Calculated properties

formula; symmetry; case; functional; remark; result; measured
Mn1 Pd1 Ti1; P4/nmm, #129; -; r²SCAN; -; mean atomic volume 15.3 Å^3/atom; -
Nd1 Rb1 Te2; R-3m, #166; -; GGA-PBE; -; ΔEf -1.41 eV per atom; -
Ra2VNF6; Cmmm; -; r2SCAN+U; -; "calculated density 4.07 g/cm^3; E_hull (compound itself excluded from the hull) 87 meV per atom"; -
Nb4AuCd; Cmmm; (010) surface; r²SCAN; -; surface energy per unit area 1.62 J m⁻²; -
Fe6 Ga1 Ni1; Fm-3m, #225; -; r²SCAN; -; mean atomic volume 11.9 Å^3/atom; -
CsReBr4; P4/mmm; -; r²SCAN; -; mean atomic volume 45.1 Å^3/atom; CsReBr4 (Pbca): volume = 34.55 Å³/atom (diffraction)
B2 ScRu; -; -; r²SCAN; -; "calculated density 7.45 g/cm^3; atomization energy per atom 5.72 eV per atom; density of states at the Fermi level 0.76 per eV per atom"; density = 7.4 g/cm³ (B2)
θ-TaN; -; non-spin-polarized; r²SCAN; -; theoretical band gap Eg 0.00 eV; TaN (ε, hexagonal, P-62m): band gap = 0 eV (a metal, no gap)
Lu2Ni6Zn11; R-3m; no spin; r²SCAN; -; "calculated density 9.00 g/cm^3; atomization energy per atom 3.04 eV per atom; density of states at the Fermi level 0.521 per eV per atom"; -
F6 Fe1 He2 Si1; I4/mmm, #139; -; PBEsol+U+V (U and V by linear response); -; largest atomic magnetic moment from PBEsol+U+V 3.46 μ_B; -
Na2Mn2OSe2; I4/mmm; -; r²SCAN; -; ΔEf -1.39 eV per atom; -
TaRhPt; Ama2; -; r²SCAN; -; mean atomic volume 15.6 Å^3/atom; -
KTi2VO6; Cmcm; -; r2SCAN+rVV10; -; theoretical band gap Eg 0.52 eV; -
Cr3 Mn3 O8; C2/m, #12; -; r2SCAN+U; -; mean atomic volume 10.9 Å^3/atom; -
Na6MnCl8; Fm-3m; -; r²SCAN; -; "calculated density 2.27 g/cm^3; E_hull (compound itself excluded from the hull) -4 meV per atom; atomization energy per atom 3.35 eV per atom"; -
2H-CuScO2; -; -; GGA-PBE; -; ΔEf -2.37 eV per atom; -
Tb2Ti2O5S2; I4/mmm; -; GGA-PBE; 4f levels left out; theoretical minimum vertical gap between the valence and conduction bands 0.77 eV; -
Br1 Cl7 P2; P21, #4; -; r2SCAN+D4; -; ΔEf -0.74 eV per atom; -
LiAlTe2; I-42d; -; a fit to the RPA's screening (on r2SCAN's bands); -; inverse screening radius 1.11 Å⁻¹; -
Be5 C4 Mg1 Si1; P-42m, #111; -; r²SCAN; -; total magnetic moment per atom 0.00 μ_B/atom; -
Cs1 Tc3 Te3; P63/m, #176; -; r2SCAN+rVV10; the magnetic order is undecided; "maximum local moment m_max 0.82 μ_B; spontaneous magnetization 0.00 T; magnitude of the spin polarisation P at the Fermi energy 0.0 %; energy gain of the FM state over the most stable alternative spin configuration -2 meV per magnetic atom"; -
Li3IrO4; P-1; -; r²SCAN; the magnetic order is undecided; "maximum local moment m_max 0.75 μ_B; spontaneous magnetization 0.00 T; energy gain of the FM state over the most stable alternative spin configuration -1 meV per magnetic atom"; -
Au3 Rb3 Sb2; R-3m, #166; -; r2SCAN+rVV10; -; "calculated density 7.02 g/cm^3; E_hull (compound itself excluded from the hull) -35 meV per atom; atomization energy per atom 2.95 eV per atom"; -
B1 Co2 Mn1; I-4, #82; -; r²SCAN; -; "calculated density 7.78 g/cm^3; atomization energy per atom 4.87 eV per atom; density of states at the Fermi level 0.301 per eV per atom"; -